SrCaHf₂O₆ (strontium calcium hafnium oxide) in #44; r²SCAN (remark: doubtful); volume 13.2 Å3/atom
Ti3Ta3Al2C4 in P-3m1; r²SCAN; volume 12.9 Å3/atom
Sr2TiNbO6 in P4/mmm; rSCAN; volume 12.7 Å3/atom
Cs2PtCl3I3 in R3m; GGA-PBEsol; volume 35.7 Å3/atom
MgZnO₂ (magnesium zinc oxide) in #156, biaxially strained by +0.5% in the (0001) plane; PET-OMat-S (machine-learned potential); volume 12.4 Å3/atom
ZrHfSi₂O₈ in #119, P = 3 GPa; r²SCAN; volume 10.7 Å3/atom
Mn₃Rh₃Sn₂ intermetallic in #99; GGA-PBEsol; volume 14.6 Å3/atom
calcium nitride fluoride (Ca₂NF) in #164; PBE+D3; volume 15.9 Å3/atom
NbTaAsP in #44, biaxially strained by -0.8% in the (100) plane; GGA-PBEsol; volume 16.1 Å3/atom
chromium diboride (CrB₂) in #194, P = 8 GPa; GGA-PBEsol; volume 7.5 Å3/atom; vs experiment: CrB2 (P6/mmm) at ambient pressure: volume = 7.82 Å³/atom (diffraction)
InScO3 in P63/mmc; MACE-MPA-0+D3(BJ) (machine-learned potential); volume 12.9 Å3/atom
Sr₂SnTiO₆ (strontium tin titanium oxide) in #87, biaxially strained by -1.5% in the (100) plane; DFT-LDA; volume 12.0 Å3/atom
K₆TaNbSe₁₆ (potassium tantalum niobium selenide) in #5, biaxially strained by +2% in the (001) plane; SevenNet-0 (machine-learned potential); volume 32.2 Å3/atom
Co₃O₂F₄ in #31; PET-OMat-S (machine-learned potential) (remark: not the ground state); volume 11.1 Å3/atom
ScBN₂ in #8, biaxially strained by +1% in the (001) plane; GGA-PBE; volume 9.9 Å3/atom
NaSrCo₂F₇ (sodium strontium cobalt fluoride) in #74; PBE+U; volume 13.9 Å3/atom
alpha-gallium(III) nitride; r²SCAN; volume 11.7 Å3/atom; vs experiment: volume = 11.52 Å³/atom (diffraction)
titania (TiO₂) in #180; rigid-ion Morse (force field); volume 19.2 Å3/atom; vs experiment: TiO2 (P42/mnm): volume = 10.40 Å³/atom (diffraction)
CuMnSb (copper manganese antimonide) in #119, +3% axial strain in the [110] direction; SevenNet-0 (machine-learned potential); volume 19.1 Å3/atom
WMo₂ intermetallic in #69, +1.5% axial strain in the [001] direction; EAM (force field); volume 15.9 Å3/atom
K₂PbSnBr₆ (potassium lead tin bromide) in #83, P = 4 GPa; SevenNet-l3i5 (machine-learned potential); volume 33.3 Å3/atom
Cd₆S₃Se₂Te in #156; SevenNet-l3i5 (machine-learned potential); volume 29.0 Å3/atom
Nb3CS2 in P-3m1, at 9 GPa; GGA-PBEsol; volume 13.4 Å3/atom
high cristobalite (silicon dioxide), +1.2% axial strain in the [001] direction; GGA-PBE; volume 17.4 Å3/atom; vs experiment: unstrained SiO2 (Fd-3m): volume = 15.04 Å³/atom (diffraction)
Zr₃NbO₈ (zirconium niobium oxide) in #166; SevenNet-0 (machine-learned potential); volume 11.2 Å3/atom
lithium metagermanate (Li₂GeO₃) in #36, biaxially strained by -0.8% in the (001) plane; GGA-PBEsol; volume 10.5 Å3/atom; vs experiment: unstrained Li2GeO3 (Cmc21): volume = 10.66 Å³/atom (diffraction)
ScTaC₂ (scandium tantalum carbide) in #194, biaxially strained by -0.5% in the (112̄0) plane; GGA-PBE; volume 11.7 Å3/atom
β-MoB2 in R-3m; GGA-PBE; volume 9.2 Å3/atom; vs experiment: MoB2 (P6/mmm): volume = 8.36 Å³/atom (diffraction)
ZrGe₃O₈ in #47; PET-OMat-S+D3(BJ) (machine-learned potential); volume 10.5 Å3/atom
Sn₅C₃ (tin carbide) in #25; GGA-PBE; volume 20.7 Å3/atom
MnRhAuSn intermetallic in #216, P = 15 GPa; CHGNet 0.3.0 (machine-learned potential); volume 15.6 Å3/atom
Ti2Cr2AlN3 in P63mc, -1.5% biaxial strain in the (0001) plane; MACE-MPA-0 (machine-learned potential); volume 10.2 Å3/atom